First-principles data

SnPtSSe3 [Cm] by rev-vdW-DF2 → cell volume per atom 23.1 Å^3/atom
CoNiAs [Pnma] by MACE-MPA-0 (machine-learned potential) → cell volume per atom 12.3 Å^3/atom
C16H22O8 [P-1], at 2 GPa by PET-OMat-S+D3(BJ) (machine-learned potential) → cell volume per atom 8.2 Å^3/atom [measured: C16H22O8 (P-1) at ambient pressure: volume = 9.77 Å³/atom (293 K, diffraction)]
Ba2SrCaS4 [P2/m] by PET-OMat-S+D3(BJ) (machine-learned potential) → cell volume per atom 28.5 Å^3/atom
Hg2MgZnSe4 [Ama2] by hybrid DFT (HSE06) → cell volume per atom 27.0 Å^3/atom
NaB6C [Amm2], +3% biaxial strain in the (001) plane by MACE-MPA-0 (machine-learned potential) → cell volume per atom 8.4 Å^3/atom
Mn2Fe3Al4 [P-3m1], at 12 GPa by MACE-MPA-0 (machine-learned potential) → cell volume per atom 11.4 Å^3/atom
CaZn2O3 [Immm] by DFT (PBEsol) → cell volume per atom 11.4 Å^3/atom
Ta2W4C3N3 [P3m1] by r2SCAN+D3(BJ)-ATM+SOC → cell volume per atom 10.5 Å^3/atom
Ge4Sn2Te3Se3 [C2/m] by BEEF-vdW → cell volume per atom 28.6 Å^3/atom
Ca3Cu3Ga6Sn2Si [C2] by DFT (PBEsol) → cell volume per atom 19.2 Å^3/atom
parkerite-type Pd3Bi2Se2, -1.5% uniaxial strain along [001] by DFT (PBEsol) → cell volume per atom 21.3 Å^3/atom